Simulation summary

compound & symmetry & system & observed & functional & result \\
\hline
copper tantalum sulfide CuTaS$_{3}$ & Pnma, No. 62 & - & a = 9.49, b = 3.53, c = 11.82 Å (diffraction, on the paper's own axes) & r²SCAN & lattice constant a 9.552 Å; unit cell dimension b 3.514 Å; c-axis length 11.89 Å \\
rhombohedral Bi & R-3m & Pb substituting for Bi, 3.12% Pb & - & GGA-PBE & lattice constant a 4.565 Å; c-axis length 12.15 Å; average nearest-neighbor distance at the 3-coordinate dopant site 3.144 Å; lattice volume change on a per-atom basis 0.012 % \\
NiSi2 & Fm-3m & Sb substituting for Si, 1 in 16 & - & GGA-PBE & lattice constant a 5.524 Å; average nearest-neighbor distance at the 4-coordinate dopant site 2.488 Å; lattice volume change on a per-atom basis 4.417 % \\
indium gallium arsenide InGa$_{2}$As$_{3}$ & P3m1, No. 156 & substitutional Sn impurity at the As site (SnAs) (site 5 of 6), 1/18 substitution & - & r²SCAN & lattice constant a 4.099 Å; c-axis length 20.56 Å; average nearest-neighbor distance at the 4-coordinate dopant site 2.676 Å; lattice volume change on a per-atom basis 1.260 % \\
In & Fm$\bar{3}$m, No. 225 & Sb substitutional (SbIn), 1/27 substitution & - & GGA-PBE & lattice constant a 4.787 Å; average nearest-neighbor distance at the 12-coordinate dopant site 3.372 Å; lattice volume change on a per-atom basis 0.303 % \\
Sn$_{4}$Ge$_{2}$Se$_{3}$Te$_{3}$ & Pm, No. 6 & substitutional Bi impurity at the Te site (BiTe) (site 1 of 3), 1/6 substitution & - & r²SCAN & lattice constant a 7.356 Å; unit cell dimension b 4.215 Å; c-axis length 11.17 Å; average nearest-neighbor distance at the 6-coordinate dopant site 3.076 Å; lattice volume change on a per-atom basis -0.620 % \\
akimotoite (MgSiO$_{3}$) & R$\bar{3}$, No. 148 & - & a = 4.744, c = 13.566 Å (akimotoite, 298 K) & GGA-PBEsol & lattice constant a 4.748 Å; c-axis length 13.58 Å \\
Cd5S2SeTe2 & Cm & - & - & r²SCAN & lattice constant a 7.589 Å; unit cell dimension b 4.382 Å; c-axis length 18.12 Å \\
In2GaAlSb4 & P-4m2 & - & - & r²SCAN & lattice constant a 4.493 Å; c-axis length 12.72 Å \\
gold tin antimonide AuSn$_{2}$Sb$_{2}$ & Aea2, No. 41 & - & - & GGA-PBEsol & lattice constant a 6.567 Å; unit cell dimension b 12.06 Å; c-axis length 6.408 Å; density 8.869 g cm⁻³; mean nearest-neighbour distance 2.878 Å; minimum distance between any two atoms 2.874 Å \\
In4AsPO10 & P1 & - & - & GGA-PBE & lattice constant a 5.365 Å; unit cell dimension b 6.523 Å; c-axis length 7.037 Å \\
K$_2$Na$_3$Br$_5$ & I4/mmm & Rb on the K site, 1 in 10 & - & r²SCAN & lattice constant a 4.468 Å; c-axis length 30.91 Å; average nearest-neighbor distance at the 6-coordinate dopant site 3.283 Å; lattice volume change on a per-atom basis 0.863 % \\
δ-NbN & - & - & a = 4.379 Å (diffraction), density 8.47 g/cm³ (δ, cubic, B1 (rock-salt), calculated from X-ray lattice constants) & GGA-PBEsol & lattice constant a 4.379 Å; density 8.459 g cm⁻³; mean nearest-neighbour distance 2.189 Å; mean separation ⟨d⟩ between niobium and its 6 closest neighbors 2.189 Å \\
iridium germanide IrGe & Pnma, No. 62 & - & a = 5.605, b = 3.484, c = 6.296 Å (orthorhombic MnP-type, Pnma setting, single crystal X-ray diffraction, on the paper's own axes) & r²SCAN & lattice constant a 5.570 Å; unit cell dimension b 3.595 Å; c-axis length 6.268 Å; density 14.02 g cm⁻³; mean nearest-neighbour distance 2.484 Å; minimum distance between any two atoms 2.484 Å \\
tungsten sulfide WS$_{2}$ & - & isolated sheet & - & GGA-PBEsol & lattice constant a 3.146 Å; thickness t measured between outermost atomic centres 3.138 Å \\
IrCu intermetallic & P$\bar{6}$m2, No. 187 & - & - & GGA-PBEsol & lattice constant a 2.655 Å; c-axis length 4.275 Å \\
Ni$_{3}$TeO$_{6}$ & R3, No. 146 & - & a = 5.106, c = 13.762 Å (295 K, X-ray powder diffraction) & GGA-PBE & lattice constant a 5.143 Å; c-axis length 13.96 Å \\
In3Ga3P2As4 & P2 & - & - & GGA-PBE & lattice constant a 5.872 Å; unit cell dimension b 5.928 Å; c-axis length 9.278 Å \\
indium gallium zinc oxide InGaZnO$_{4}$ & R3m, No. 160 & substitutional Si impurity at the Ga site (SiGa), 1/4 substitution & - & GGA-PBEsol & lattice constant a 3.317 Å; c-axis length 25.62 Å; average nearest-neighbor distance at the 5-coordinate dopant site 1.765 Å; lattice volume change on a per-atom basis -0.355 % \\
ordered CsCl$_{0.5}$Br$_{0.5}$ & P4/mmm, No. 123 & substitutional S impurity at the Cl site (SCl), 1/8 substitution & - & GGA-PBEsol & lattice constant a 5.883 Å; c-axis length 4.191 Å; average nearest-neighbor distance at the 8-coordinate dopant site 3.633 Å; lattice volume change on a per-atom basis 0.292 % \\
Ga$_{5}$AlP$_{5}$As & Pm, No. 6 & - & - & LDA & lattice constant a 6.660 Å; unit cell dimension b 3.846 Å; c-axis length 9.419 Å; cell angle beta (conventional cell) 90.00 deg \\
TiSiO$_{4}$ & Cmmm, No. 65 & substitutional Al impurity at the Si site (AlSi), 25% Al-doped & - & GGA-PBEsol & lattice constant a 6.269 Å; unit cell dimension b 6.292 Å; c-axis length 2.819 Å; average nearest-neighbor distance at the 6-coordinate dopant site 1.910 Å; lattice volume change on a per-atom basis 1.657 % \\
ordered Zr$_{0.5}$Ti$_{0.5}$NI & Pmm2, No. 25 & - & - & PBE+D3(BJ) & lattice constant a 3.627 Å; unit cell dimension b 4.015 Å; c-axis length 9.137 Å; density 5.253 g cm⁻³; mean nearest-neighbour distance 2.336 Å; average spacing between adjacent layers 9.137 Å \\
ordered TiS$_{0.5}$SeTe$_{0.5}$ & P$\bar{3}$m1, No. 164 & - & - & PBE+D3(BJ) & lattice constant a 3.450 Å; c-axis length 25.03 Å \\